First-principles data

Within EAM (force field), L1₀-ordered AuAg (+3% uniaxial strain along [100], other dimensions held) (remark: without LO-TO splitting) is found to have a highest optical phonon frequency at Γ of 146 cm⁻¹.
Within MACE-MPA-0 (machine-learned potential), WCrGe2Si2 (space group Amm2, No. 38) is found to have a lowest optical-branch frequency at the BZ center (negative for an imaginary mode) of 133.3 cm⁻¹.
BiSb5Te6 (space group P3m1) (+2.4% biaxial strain in the (0001) plane) was studied in PBE+D3(BJ), where its lattice parameter a equals 4.421 Å, its lattice constant c equals 22.83 Å, its ρ equals 6.804 g/cm^3, its ⟨dNN⟩ equals 3.055 Å, its shortest bond length from Te to its first coordination sphere equals 3.034 Å and its d_max from Te to its first coordination shell equals 3.410 Å.
PbCd2SeTe2 (space group Imm2) was studied in HSE06@PBE, where its theoretical Eg equals 1.48 eV.
Within PBE+U, Mg23Gd6C (space group Fm-3m) is found to have a formation energy per atom of -0.08 eV atom⁻¹.
RbKNb2O6 (space group P4/mmm, No. 123) was studied in PBEsol, where its volume equals 12.9 Å³ per atom.
rubidium iron tetrafluoride (space group P4/mmm, No. 123) was studied in PBEsol, where its formation energy per atom equals -2.41 eV atom⁻¹.
When Ce (Fm-3m) is measured, the volume is 34.37 Å³/atom (diffraction). Within LDA, cerium metal (space group P63/mmc, No. 194) is found to have a volume of 22.4 Å³ per atom.
Li4PbSe2I2 (space group P4/mmm) was studied in WC (remark: doubtful: it includes the strain energy of another functional's geometry), where its formation energy per atom equals -1.02 eV atom⁻¹.
BaInAs (space group P3m1, No. 156) was studied in PBE, where its me* equals 0.46 m_0.
Ta3VSe10 (space group Amm2, No. 38) was studied in WC (remark: doubtful: the gap is so narrow that the bands may be inverted), where its directionally averaged hole effective mass (harmonic mean) equals 0.726 m_0.
Within r2SCAN, Ni3Si (space group Pm-3m) (on the lattice of Ni3Ge) (remark: doubtful) is found to have a density of states N(E) averaged over approximately EF ± 0.2 eV of 0.488 states/eV per atom and a DOS spin polarization near EF of -29.97 %.